Compound; Symmetry; Case; measured; Method; Remark; Result
TiTaGeSi3; C2; at 6 GPa; -; DFT-PBEsol; -; electronic DOS in a window of about ±0.2 eV centered on the Fermi energy 0.247 states/eV per atom
TaPtS₂Se₂; P3̄m1; biaxially strained by +1% in the (0001) plane; -; DFT (LDA); -; electronic DOS in a window of about ±0.2 eV centered on the Fermi energy 0.360 states/eV per atom
LaCu; Pm-3m; on the lattice of LaAg; -; DFT-PBEsol; -; "electronic DOS in a window of about ±0.2 eV centered on the Fermi energy 1.063 states/eV per atom; average v_F 4.335 10⁵ m/s; G_Hill 15.31 GPa; isotropic Young's modulus in the Voigt–Reuss–Hill (VRH) scheme 40.07 GPa; elastic stiffness coefficient c11 56.18 GPa; elastic stiffness coefficient c12 24.24 GPa"
wurtzite CrSe; -; -; CrSe (P63/mmc): ordered moment = 2.9 μB (powder, for Cr, in the basal plane, neutron diffraction); DFT-PBE; -; "electronic DOS in a window of about ±0.2 eV centered on the Fermi energy 0.718 states/eV per atom; average v_F 3.018 10⁵ m/s; spin polarization near E_F 100 %; largest atomic spin magnetic moment 3.473 μB; ΔE relative to the NiAs-type structure 129.9 meV per atom"
Ti2TaNbN4; P2/m; at 8 GPa; -; DFT-PBEsol; -; electronic DOS in a window of about ±0.2 eV centered on the Fermi energy 0.429 states/eV per atom
BiFeO₃; R3m; under 8 GPa; BiFeO3 (R3c): ordered moment = 3.9 μB (for Fe, give or take 0.2, including the spin that spreads onto neighbouring oxygen, at 5 K, by inelastic neutron scattering, on a single crystal); DFT-PBEsol; -; "electronic DOS in a window of about ±0.2 eV centered on the Fermi energy 0.562 states/eV per atom; spin polarization near E_F -67.83 %; largest atomic spin magnetic moment 2.346 μB"
RuZrN₂; P6̄m2; -; -; PW91; -; "electronic DOS in a window of about ±0.2 eV centered on the Fermi energy 0.721 states/eV per atom; average v_F 2.666 10⁵ m/s"
Pt6InP; P4/mmm; -; -; TPSS; -; electronic DOS in a window of about ±0.2 eV centered on the Fermi energy 0.717 states/eV per atom
ordered InP₀.₅Sb₀.₅; R3m; under 4 GPa; -; DFT-PBEsol; doubtful; electronic DOS in a window of about ±0.2 eV centered on the Fermi energy 0.055 states/eV per atom
B2 ScPt; Pm-3m; -; -; DFT-r2SCAN; -; "electronic DOS in a window of about ±0.2 eV centered on the Fermi energy 0.515 states/eV per atom; average v_F 8.497 10⁵ m/s; G_Hill 45.71 GPa; isotropic Young's modulus in the Voigt–Reuss–Hill (VRH) scheme 124.5 GPa; elastic stiffness coefficient c11 196.7 GPa; elastic stiffness coefficient c12 126.8 GPa"
ordered Sn₀.₂₅Si₀.₇₅; C2; -; -; SCAN; -; electronic DOS in a window of about ±0.2 eV centered on the Fermi energy 0.142 states/eV per atom
HfTiSSe₃; P3m1; under 3 GPa; -; rev-vdW-DF2; doubtful; electronic DOS in a window of about ±0.2 eV centered on the Fermi energy 0.213 states/eV per atom
Hf₂CoNi₂Si₄; Imm2; under 12 GPa; -; revPBE; -; electronic DOS in a window of about ±0.2 eV centered on the Fermi energy 0.451 states/eV per atom
hcp Mo; -; -; -; MS2; -; "electronic DOS in a window of about ±0.2 eV centered on the Fermi energy 1.220 states/eV per atom; average v_F 5.206 10⁵ m/s"
TaPbS2; P63/mmc; -; -; DFT-r2SCAN; doubtful; electronic DOS in a window of about ±0.2 eV centered on the Fermi energy 0.356 states/eV per atom
1T-PtSe₂; -; biaxially strained by +2.4% in the (0001) plane; -; vdW-DF-C09; -; "electronic DOS in a window of about ±0.2 eV centered on the Fermi energy 0.260 states/eV per atom; E_strain 11.72 meV per atom; average in-plane normal stress (+ tensile, − compressive) 3.726 GPa"